Simulation summary

Calculations on AlIn3P4 (space group P-43m) with PBE yield an electron band mass of 0.09 m_0.

Calculations on defect chalcopyrite CdGa2Se4 (space group I-4) (+4.5% biaxial strain in the (001) plane) with mBJ yield an electron band mass of 0.22 m_0. In experiments on unstrained CdGa2Se4 (I-4), the electron mass is 0.14 m_e (single crystal, 13 K, analysis of measured exciton spectra).

With LDA, we obtain for In2GeSiO7 (space group Cm) ((001)-plane biaxial strain: -1.5%) an electron band mass of 0.30 m_0.

Calculations on Sc3GaN4 (space group R-3m) with PBEsol yield an electron band mass of 0.33 m_0.

With PBE, we obtain for cubic SZO (space group Pm-3m) an electron band mass of 0.51 m_0.

With PBEsol, we obtain for rock-salt potassium iodide (at a pressure of 1.5 GPa) an electron band mass of 0.30 m_0. Experimentally, KI (Fm-3m) at ambient pressure has an electron mass of 0.536 m_e (polaron mass, low temperature, cyclotron resonance).

Calculations on hafnium germanate (space group P2/c) with PBEsol (remark: doubtful) yield an electron band mass of 0.55 m_0.

Calculations on titanium orthosilicate (space group R-3m) with PBE yield an electron band mass of 1.25 m_0.

Calculations on Sc4Se3Te3 (space group C2/m) with rev-vdW-DF2 (remark: doubtful) yield an electron band mass of 0.34 m_0.

With r2SCAN, we obtain for a 2D slab of germanium phosphide (both in-plane lattice constants changed by +1%) an electron band mass of 0.26 m_0.

Calculations on Li2CdSiSe4 (space group I-4) ((001)-plane biaxial strain: +2.4%) with LDA yield an electron band mass of 0.23 m_0.

With PBE, we obtain for Y3Sc2In3N8 (space group Pm) (+3% strain along the [010] axis, no transverse cell relaxation) an electron band mass of 0.24 m_0.

Calculations on KYTi2O6 (space group P4/mmm) with PBE (remark: doubtful) yield an electron band mass of 0.59 m_0.

Calculations on B1 cesium fluoride with revPBE yield an electron band mass of 0.43 m_0.

With PBE, we obtain for ZnCdSe2 (space group P3m1) ((0001)-plane biaxial strain: +1.2%) an electron band mass of 0.07 m_0.

Calculations on Zr3Si3N8 (space group R3) (+2.4% (0001) biaxial strain, out-of-plane dimension fixed) with PBEsol yield an electron band mass of 0.89 m_0.

With LDA, we obtain for ZrTi2O6 (space group C2) ((100)-plane biaxial strain: -1.5%) an electron band mass of 1.31 m_0.

Calculations on tin nitride (space group I-43d) with GLLB-SC yield an electron band mass of 0.12 m_0.

Calculations on M'-type lutetium tantalate with PBEsol yield an electron band mass of 1.85 m_0.

Calculations on SrFe2P4O14 (space group P-1) ((001)-plane biaxial strain: +3%) with rSCAN (remark: not the ground state; doubtful) yield an electron band mass of 6.95 m_0.

Calculations on 10H-zinc sulphide (space group P6_3mc) (+1.6% (0001) biaxial strain, out-of-plane dimension fixed) with LDA yield an electron band mass of 0.16 m_0. When unstrained ZnS (hexagonal (C6v)) is measured, the electron mass is 0.28 m_e (single crystal).

Calculations on ScInYGaN4 (space group P2/m) with PBEsol (remark: doubtful: the gap is so narrow that the bands may be inverted) yield an electron band mass of 0.07 m_0.

Calculations on RbLiBa2Cl6 (space group P4/mmm) (at a pressure of 3 GPa) with PW91 yield an electron band mass of 0.52 m_0.

With PBEsol, we obtain for ZrSiC2 (space group R3m) an electron band mass of 0.73 m_0.

Calculations on RbLiTa2O6 (space group Fm-3m) (on the lattice of CsLiTa2O6) with PBE yield an electron band mass of 0.40 m_0.

With WC, we obtain for TiSiC2 (space group P6_3mc) an electron band mass of 0.37 m_0.

Calculations on ScPb2NbO6 (space group Amm2) with MS2 (remark: doubtful) yield an electron band mass of 0.35 m_0.

With r2SCAN, we obtain for PbMoO5 (space group Amm2) (remark: doubtful) an electron band mass of 0.25 m_0.

Calculations on Zn2GeSiN4 (space group Pc) (-3% biaxial strain in the (010) plane) with PBEsol yield an electron band mass of 0.28 m_0.

Calculations on WMoS4 (space group P-6m2) ((0001)-plane biaxial strain: +1.2%) with LDA (VWN) (remark: doubtful) yield an electron band mass of 0.64 m_0.

With PBEsol, we obtain for La2BAlO6 (space group P4/mmm) an electron band mass of 0.48 m_0.

With PBE, we obtain for Cs2Au2I3Cl3 (space group Fmm2) (uniaxial strain ∥ [001]: -2.4%) an electron band mass of 0.27 m_0.